Calculations on FeO (P2_1/c) (start: HSE06) with DFT (HSE06) yield a band gap of the HSE06 run from which G0W0 starts of 1.99 eV.
Calculations on MoVKF6 (Pmmm) with r²SCAN+U yield a formation energy of -2.9 eV per atom.
Calculations on AlMg2Si2N5 (P2_1) with DFT-HSE06 yield a calculated least direct gap of 5.67 eV.
Calculations on Ba2PbB2O6 (C2/m) with AFQMC on cohesion (with the RPA's size correction) yield a cohesive energy by AFQMC of 5.92 eV per atom and a share of the cohesive energy that comes from correlation of 33 %.
Calculations on Na2Ni(SeO4)2·2H2O (P-1) with r²SCAN+U yield a volume of 11 Å³ per atom.
With DFT-r2SCAN, we obtain for Sc2Cl3 (Pbam) a formation energy of -2.0 eV per atom.
With DFT-PBE, we obtain for Na3FeF6 (P21/c) a volume of 13 Å³ per atom. Measurements on Na3FeF6 (P21) find a volume of 12.60 Å³/atom (diffraction).
Calculations on Mg2EuSi2 (P4/mmm) with DFT-r2SCAN yield a largest atomic moment of 6.77 μB, a magnetisation of 0.00 T, a size of the spin polarisation at Fermi level of 0.0 % and a lead of parallel spins over the best other order of -4 meV per magnetic atom.